DFT results

Zr3TiO8 in I-42m by DFT (r2SCAN) => volume 11.1 Å³/atom
B2NAs in P3m1, no. 156 by DFT (LDA) => volume 9.5 Å³/atom
PtSn4 in Ccce by PET-OMAD-S (machine-learned potential) => volume 23.4 Å³/atom; vs observed: volume 23.39 Å³/atom (diffraction)
Cu in Fm-3m, no. 225 by DFT (LDA) => volume 11.0 Å³/atom; vs observed: volume 11.50 Å³/atom (diffraction)
La4ZrSi2O12 in R-3, no. 148 by DFT (PBEsol) => volume 11.6 Å³/atom
SrCaPd2In in Cc, no. 9 by SevenNet-0 (machine-learned potential) => volume 25.0 Å³/atom
NiAl3 in R-3m, no. 166 by DFT (PBE) => volume 14.6 Å³/atom
HfTaZr2Ti4Si8 in Cm, no. 8 by PET-OMat-S (machine-learned potential) => volume 15.9 Å³/atom
VPd3Ni2SiGe2 in Pm by DFT (PBEsol) => volume 13.5 Å³/atom
HfSeS in P3m1 by PET-OMAD-S+D3(BJ) (machine-learned potential) => volume 21.6 Å³/atom
BaS2 in C2/c, no. 15 by MACE-MPA-0+D3(BJ) (machine-learned potential) => volume 29.4 Å³/atom; vs observed: volume 29.04 Å³/atom (diffraction)
W5Mo2 in Fmmm by DFT (PBE) => volume 16.0 Å³/atom
Ga5P2As2Sb in Cm, no. 8 by DFT (PBEsol) => volume 22.6 Å³/atom
Ru2CoPtAl4 in P4/mmm, no. 123 by PET-OMat-S (machine-learned potential) => volume 13.4 Å³/atom
Ge6SiC in P3m1 by DFT (PBE) => volume 20.5 Å³/atom
CdHgSTe in P3m1, no. 156 by DFT (PBEsol) => volume 29.7 Å³/atom